At the PET-OMat-S (machine-learned potential) level, MoCu5 in R32 shows an incompressibility of 157 GPa.

According to TPSS, a neutral vacant Ge site (site 3 of 7) in SnGe$_{11}$ in Pmm2, #25 (24 atoms/cell) has an electronic density of states near the Fermi level (within about 0.4 eV) of 0.196 states/eV per atom.

According to revTPSS, a substitutional Ru impurity at the W site in WGe$_{2}$ in I4/mmm, #139 (1 out of 9) (remark: doubtful: it includes the strain energy of another functional's geometry) has a substitution energy of -0.01 eV.

At the hybrid DFT (HSE06) level, a (100) slab of AlZn$_{2}$Mg$_{2}$ (~13 Å thick, indexed on the ordered crystal's axes, outermost Mg replaced by Ca) shows an electronic density of states near the Fermi level (within about 0.2 eV) of 0.352 states/eV per atom.

In experiments on Cu3PSe4 (Pmn21), the band gap is 1.35 eV (optical band gap). According to r2SCAN+D3(BJ), Cu3PSe4 in Pmn21 has a theoretical largest energy gap near the Fermi level of 0.404 eV and a theoretical electronic gap between occupied and empty levels of 0.404 eV.

At the DFT (r2SCAN) level, an In$_{4}$CuNi(1 0 1) slab in P4/mmm, #123 (14.3 Å slab) (remark: doubtful) shows an electronic density of states near the Fermi level (within about 0.2 eV) of 0.460 states/eV per atom.

According to r2SCAN+SOC, TaSnSe2 in P-6m2 has an E$_{f}$ of -0.67 eV per atom.

According to r2SCAN+SOC, a substitutional Cl impurity at the S site in PtPS in P2$_{1}$3, #198 (1 out of 16) has an electronic density of states near the Fermi level (within about 0.4 eV) of 0.430 states/eV per atom.